PET-MAD-S 1.6 (machine-learned potential) run on rhombohedral CoNiSi₄ (space group R-3m), ε_biax = -2.4% in the (0001) plane finished: volume = 12 Å^3/atom
PET-OMat-S (machine-learned potential) run on trigonal ordered HgS₀.₅Se₀.₅ (space group P3m1) finished: lowest zone-center optical phonon frequency (negative if imaginary) = 20.50 cm⁻¹
DFT (PBEsol) run on rhombohedral MnZnO₃ (space group R32), ε_biax = -1.5% in the (0001) plane finished: volume = 9 Å^3/atom
DFT (LDA) run on cubic YPt₃B (space group Pm-3m), in the unit cell of YRh₃B finished: electronic DOS in a window of about ±0.2 eV centered on the Fermi energy = 0.563 states/eV per atom
SevenNet-0 (machine-learned potential) run on Cd2HgSe3 (space group I-4m2) (remark: without LO-TO splitting) finished: highest Γ-point phonon frequency = 169 cm⁻¹
PBE+D3(BJ) run on trigonal WMoS₂Se₂ (space group P3m1), ε_biax = -3.6% in the (0001) plane finished: cell length a = 3.099 Å, unit cell dimension c = 25.17 Å, ρ = 7.962 g cm⁻³, average nearest-neighbor distance ⟨dNN⟩ = 2.438 Å, minimum first-shell distance around Mo = 2.381 Å, largest Mo–ligand distance in the first coordination shell = 2.506 Å
HSE03 run on orthorhombic Mg₂Cd₂S₃Se (space group Cmmm), ε_biax = +2% in the (010) plane finished: computed Eg (direct) = 0.773 eV
DFT (PBE) run on orthorhombic MnPtNi₂ (space group Pmm2), ε_biax = -2.4% in the (010) plane finished: cell length a = 3.592 Å, b-axis lattice constant = 3.833 Å, unit cell dimension c = 7.208 Å, ρ = 12.30 g cm⁻³, average nearest-neighbor distance ⟨dNN⟩ = 2.493 Å, minimum first-shell distance around Pt = 2.547 Å
GLLB-SC run on GeBiSbSe₄, two-dimensional structure finished: computed VBM–CBM gap = 1.5 eV
DFT (r2SCAN) run on tetragonal La₄Pt₃O₁₀ (space group I4/mmm) (remark: doubtful) finished: electronic DOS in a window of about ±0.4 eV centered on the Fermi energy = 0.131 states/eV per atom
optB88-vdW run on Mg2STe (space group P4/mmm) finished: volume = 23 Å^3/atom
revPBE run on LiNbO3-type NiTiO₃ finished: largest atomic spin magnetic moment = 1.462 Bohr magnetons [expt.: NiTiO3 (ilmenite, R-3): ordered moment 2.25 μB (for Ni)]
DFT (PBEsol) run on tetragonal AlSi₂TaO₈ (space group I-4m2) finished: formation enthalpy = -2.8 eV atom⁻¹
MACE-MPA-0 (machine-learned potential) run on monoclinic Pd₂CoPtGe₄ (space group Pm) (remark: without LO-TO splitting) finished: highest Γ-point phonon frequency = 233 cm⁻¹
hybrid DFT (HSE06) run on tetragonal SnSi₂Ge₃ (space group I-4m2), ε_biax = +2% in the (001) plane finished: computed VBM–CBM gap = 0.6 eV
r2SCAN+SOC run on tetragonal perovskite BaTiO₃, ε_biax = +0.5% in the (100) plane finished: volume = 13 Å^3/atom [expt.: unstrained BaTiO3 (P4mm): volume 12.85 Å³/atom (diffraction)]
DFT (PBEsol) run on hexagonal Ta₄V₂C₃N₃ (space group P-62m) finished: volume = 10 Å^3/atom
DFT (PBEsol) run on trigonal In₃Al₃P₂Sb₄ (space group P3m1) finished: volume = 29 Å^3/atom
r2SCAN+SOC run on Li7BiO6 (space group R3), on the lattice of Li7NbO6 finished: computed Eg (direct) = 3.219 eV
rev-vdW-DF2 run on 1T-TiSe₂ (space group P-3m1) finished: electronic DOS in a window of about ±0.2 eV centered on the Fermi energy = 0.313 states/eV per atom, ⟨vF⟩ = 3.843 10⁵ m/s
optB88-vdW run on hexagonal In₂GaAlO₆ (space group P-6m2) (remark: doubtful: it includes the strain energy of another functional's geometry) finished: formation enthalpy = -2.2 eV atom⁻¹
DFT (PBE) run on rhombohedral Hf₃Nb₂N₅ (space group R-3m) finished: electronic DOS in a window of about ±0.2 eV centered on the Fermi energy = 0.359 states/eV per atom
DFT (PBEsol) run on tetragonal Cs₂LaTa₂O₈ (space group P4/mmm) (remark: doubtful: it includes the strain energy of another functional's geometry) finished: formation enthalpy = -2.6 eV atom⁻¹
DFT (PBEsol) run on fluorite PrO2 (space group Fm-3m) finished: lowest zone-center optical phonon frequency (negative if imaginary) = 291.1 cm⁻¹